DFT results

Formula; Space group; Case; Method; Remark; Magnetic moment [Bohr magnetons per atom]; observed
NiPdAg₃; P2/m; at p = 16 GPa; HSE06; -; 0.2; -
AlEr₂La; P4/mmm; cell parameters taken from LaEr₂In; PBEsol; -; 1.2; -
Zn₃MnTe₄; P4̄2m; -; WC; -; 0.0; -
Pd₇Mn; Fm3̄m; cell parameters taken from MnFe₇; r²SCAN; doubtful: two programs disagree under PBEsol; 0.7; -
HgMn₂Mg₃Te₆; P3m1; -; r²SCAN; not the ground state; 0.8; -
hexagonal GaPtMn; P6₃/mmc; -; PBEsol; -; 1.1; net moment = 1.1 μB/atom (saturated by a field of about 0.5 T along c, from 2 to 50 K, by magnetometry, on a single crystal)
Pt₅Cr; P6̄2m; -; HISS; not the ground state; 0.4; -
Mn₃Si; Fm3̄m; uniaxial [001] strain of -3.6%, laterally clamped; r²SCAN; -; 0.7; -
Hf₂FeLiO₆; R3; cell parameters taken from LiFeTi₂O₆; vdW-DF-cx+U; -; 0.5; -
antiperovskite Mn3PtN; Pm-3m; -; HSE06; not the ground state; 2.4; -
AlCoRhNi; Pmmm; -; optB88-vdW; -; 0.4; -
D03 Fe₃Ge; -; uniaxial [111] strain of +2.4%, laterally clamped; BEEF-vdW; -; 1.5; unstrained Fe3Ge (Fm-3m): saturation moment per atom = 1.323 μB (saturation magnetisation)